MnCaSe2 [R-3m] by MACE-MPA-0 (machine-learned potential) (remark: not the ground state) -> cell volume per atom 23.7 Å^3/atom
MgTaF6 [Fm-3m] by PBEsol -> cell volume per atom 15.5 Å^3/atom
Sn2Si3 [Imm2], at 1.5 GPa by GFN1-xTB (tight binding) -> cell volume per atom 25.5 Å^3/atom
Ga3BP4 [P-4m2], biaxially strained by +2.25% in the (001) plane by GFN1-xTB (tight binding) -> cell volume per atom 20.3 Å^3/atom
Sc2InN3 [P-3m1], at 4 GPa by mBEEF -> cell volume per atom 11.7 Å^3/atom
hexagonal perovskite Ba5Ta4O15, +0.8% [1-100] uniaxial strain by r2SCAN -> cell volume per atom 14.4 Å^3/atom; vs lab value: unstrained Ba5Ta4O15 (P-3m1): volume = 14.23 Å³/atom (diffraction)
TaVCu6Zn4 [I4/mmm] by SOGGA -> cell volume per atom 12.6 Å^3/atom
HgZn3S3Te [R3m], +0.8% [1-100] uniaxial strain by r²SCANh+SOC -> cell volume per atom 23.0 Å^3/atom